Calculated properties

When orthorhombic CdZnSSe (space group Pmm2, No. 25) is calculated with r2SCANh, the calculated minimum vertical band gap is 1.957 eV. Experiment gives Cd0.5Zn0.5S0.5Se0.5 (wurtzite, P63mc) a band gap of 2.45 eV (film, 300 K, optical transmission).